La3LuO6 [Pm] by SevenNet-l3i5 (machine-learned potential) => mean atomic volume 16.2 Å^3/atom
ordered HgS₀.₅Se₀.₅ [#156], -1.2% biaxial strain in the (0001) plane by LDA => mean atomic volume 26.3 Å^3/atom
tetragonal HfO₂ by AM05 => mean atomic volume 10.8 Å^3/atom [experiment: HfO2 (P21/c): volume 11.53 Å³/atom (diffraction)]
W₆Ag [#69], +0.8% biaxial strain in the (100) plane by GGA-PBE => mean atomic volume 16.6 Å^3/atom
wurtzite AlN [P63mc], +1.5% biaxial strain in the (0001) plane by GGA-PBE => mean atomic volume 10.9 Å^3/atom [experiment: unstrained AlN (P63mc): volume 10.43 Å³/atom (diffraction)]
Sn₅SSeTe₃ [#107] by LDA => mean atomic volume 28.5 Å^3/atom
CoNiSi [#216] by GGA-PBE => mean atomic volume 12.8 Å^3/atom
K₂CoSe₂ [#72], no spin by GGA-PBEsol => mean atomic volume 26.7 Å^3/atom
ordered Sn₀.₅Si₀.₅C [#156], P3m1 order with 12% unlike pairs by GGA-PBE => mean atomic volume 13.4 Å^3/atom
LaTaO4 [P21/c] by GGA-PBEsol => mean atomic volume 14.0 Å^3/atom [experiment: LaTaO4 (Cmc21): volume 13.63 Å³/atom (diffraction)]
LaRu₂Cd₂B [#123], +4.5% biaxial strain in the (001) plane by LDA => mean atomic volume 18.5 Å^3/atom
HfZr₂SiO₈ [#82], at 20 GPa by PET-OMAD-S (machine-learned potential) => mean atomic volume 9.8 Å^3/atom